First-principles data

| compound | space group | theory | V/N [Å^3/atom] | expt. |
|---|---|---|---|---|
| NaMnCrF6 | R-3 | PBE | 13.6 | NaMnCrF6 (P321): volume 12.98 Å³/atom (diffraction) |
| Li2AgAsSe4 | I-4 | r2SCAN | 24.8 | - |